Calculated properties

With PET-MAD-S 1.6+D3(BJ) (machine-learned potential), we obtain for AlScN$_{2}$ (space group P$\bar{4}$m2, No. 115) (-2.4% biaxial strain parallel to (001)) a strain-induced change in total energy of 9.067 meV atom⁻¹ and an average in-plane normal stress (+ tensile, − compressive) of -5.177 GPa.
Calculations on HfSiC2 (space group P-4m2) with PET-OMAD-S (machine-learned potential) yield an elastic tensor component C$_{44}$ of 37.52 GPa, a Poisson's ratio (Voigt–Reuss–Hill average) of 0.356, a polycrystalline longitudinal elastic wave velocity v$_{l}$ of 5.806 km/s, a transverse wave speed c$_{T}$ in a polycrystalline solid of 2.747 km/s and an elastic Debye temperature θ$_{D}$ of 392.1 K.
Calculations on wurtzite InN (space group P63mc) (at 5 GPa) with r2SCAN+D3(BJ) yield a calculated min. direct gap of 0.204 eV. When InN (P63mc) at ambient pressure is measured, the band gap is 0.7 eV (300 K, direct).
With PBEsol0, we obtain for AuK$_{2}$P (space group Cmcm, No. 63) (in the K$_{2}$AgP lattice) a calculated min. direct gap of 2.003 eV.
Calculations on ZnBeS$_{2}$ (space group P$\bar{4}$m2, No. 115) with SCAN yield a conduction-band effective mass of 0.40 m₀.
Calculations on TaNb (space group Pm$\bar{3}$m, No. 221) with DFT (r2SCAN) (remark: without LO-TO splitting) yield a top zone-centre optical mode of 194 1/cm.
With DFT (PBEsol), we obtain for rutile-type OsO$_{2}$ an electronic density of states near the Fermi level (within about 0.2 eV) of 0.533 states/eV per atom, a VRH shear modulus G of 94.75 GPa, an isotropic Young's modulus in the Voigt–Reuss–Hill (VRH) scheme of 258.3 GPa, an elastic tensor component C$_{11}$ of 332.9 GPa, an elastic tensor component C$_{12}$ of 298.9 GPa and an elastic tensor component C$_{13}$ of 240.1 GPa.
With PET-OMat-S (machine-learned potential), we obtain for K$_{2}$S (space group Fm$\bar{3}$m, No. 225) (uniaxial strain ∥ [111]: +1%) a strain-induced change in total energy of 0.230 meV atom⁻¹ and a uniaxial stress (+ tensile, − compressive) of 0.206 GPa.
Calculations on HfSiO$_{4}$ (space group I4$_{1}$/amd, No. 141) with DFT (r2SCAN) yield a formation enthalpy of -3.53 eV atom⁻¹. In the lab, it shows a formation enthalpy of -2050 kJ/mol (powder, 298 K, drop solution calorimetry).
With PET-MAD-S 1.6 (machine-learned potential), we obtain for rock-salt NaBr (space group Fm$\bar{3}$m, No. 225) (-1.5% biaxial strain parallel to (110)) a V/N of 25.8 Å3/atom. Experimentally, unstrained NaBr (Fm-3m) has a volume of 26.64 Å³/atom (diffraction).
Calculations on argutite (GeO$_{2}$) (+1.5% biaxial strain parallel to (001)) with HSE03 yield a calculated min. direct gap of 3.160 eV. As measured, unstrained GeO2 (rutile, P42/mnm) has a band gap of 4.68 eV (10 K, optical absorption).
Calculations on rock-salt ScSb (space group Fm-3m) (-0.5% biaxial strain in the (110) plane) with DFT (PBEsol) yield a lowest q = 0 optical phonon frequency ν$_{opt}$ (minus sign if imaginary) of 221.0 1/cm, a λ$_{e}$-ph of 0.116 and an electronic mean free path at room temperature of 25.70 nm.
Calculations on cubic perovskite CsCdF3 (biaxially strained by +2% in the (001) plane) with DFT (PBEsol) (remark: without LO-TO splitting) yield a top zone-centre optical mode of 403 1/cm.
Calculations on B19 IrMo with DFT (PBEsol) yield a formation enthalpy of -0.34 eV atom⁻¹.
Calculations on LuZnSn (space group F-43m) (on the lattice of LuAuSn) with DFT-LDA (remark: without LO-TO splitting) yield a top zone-centre optical mode of 163 1/cm.
Calculations on B2 AgMg (space group Pm$\bar{3}$m, No. 221) (+3% biaxial strain parallel to (001)) with PBE+D3(BJ) (remark: doubtful: the k-mesh, or the interpolation on it, may be too coarse) yield a V/N of 17.9 Å3/atom. As measured, unstrained AgMg (Pm-3m) has a volume of 18.16 Å³/atom (diffraction).
Calculations on Al$_{3}$NiCoRh (space group P4mm, No. 99) with DFT (PBEsol) yield a transverse wave speed c$_{T}$ in a polycrystalline solid of 3.714 km/s and an elastic Debye temperature θ$_{D}$ of 537.2 K.
Calculations on rock-salt HfN (space group Fm-3m) with DFT (PBEsol) yield a unit-cell edge length a of 4.502 Å, a ρ of 14.02 g/cm³, an avg. NN distance r$_{NN}$ of 2.251 Å, a shortest bond length from Hf to its first coordination sphere of 2.251 Å and a maximum first-shell Hf–neighbour separation r$_{max}$ of 2.251 Å. In experiments on it, a = 4.52 Å (experimental value quoted from Structure Reports) and the density is 13.84 g/cm³ (fcc, theoretical density).
Calculations on NbTaN$_{2}$ (space group P$\bar{3}$m1, No. 164) with PET-MAD-S 1.6 (machine-learned potential) yield a V/N of 10.6 Å3/atom.
With PET-OMAD-S (machine-learned potential), we obtain for cuprite Cu$_{2}$O (+0.5% biaxial strain parallel to (001)) a strain-induced change in total energy of 0.012 meV atom⁻¹ and an average in-plane normal stress (+ tensile, − compressive) of 0.019 GPa.
Calculations on Hf4Ni4Sn3Ge (space group P-43m) with DFT (PBEsol) yield an orientationally averaged effective hole mass (harmonic average) of 0.541 m₀, a VRH shear modulus G of 85.75 GPa, an isotropic Young's modulus in the Voigt–Reuss–Hill (VRH) scheme of 214.7 GPa, a highest Gamma-point phonon wavenumber of the calculated cell of 248.8 1/cm, an excess enthalpy over a mechanical mixture of F$\bar{4}$3m HfNiSn and F$\bar{4}$3m HfNiGe of 18.42 meV atom⁻¹ and a Poisson's ratio (Voigt–Reuss–Hill average) of 0.252.
With DFT-LDA, we obtain for SnNi$_{2}$Hf$_{2}$Ge (space group P$\bar{4}$m2, No. 115) a calculated E$_{gap}$ of 0.50 eV.
With PBEsol on HSE06 bands with spin–orbit coupling, we obtain for AlN (+1% biaxial strain parallel to (0001)) a 300 K electron mobility averaged over x, y and z of 767.8 cm²/(V s), a μ$_{n}$ (∥ strain plane, avg., 300 K) of 908.0 cm²/(V s), a μ$_{e}$,⊥(300 K) along the strain-plane normal of 487.3 cm²/(V s), a one-third of the trace of the hole mobility tensor at room temperature of 77.42 cm²/(V s), a hole mobility at room temperature averaged over directions in the strained plane of 33.43 cm²/(V s) and a hole mobility perpendicular to the strained plane at room temperature of 165.4 cm²/(V s). Experimentally, unstrained AlN (P63mc) has an electron mobility of 426 cm²/(V s). Experimentally, unstrained AlN (wurtzite, P63mc) has a hole mobility of 14 cm²/(V s) (highest value).
Calculations on hcp Cd (uniaxial ε_[0001] = +1.6%, ε$_{⊥}$ = 0) with DFT (PBEsol) yield a resistivity ρ at 300 K of 13.0 μΩ cm. When unstrained Cd (P63/mmc) is measured, the resistivity is 6.83 μΩ cm (273 K, electrodeposit).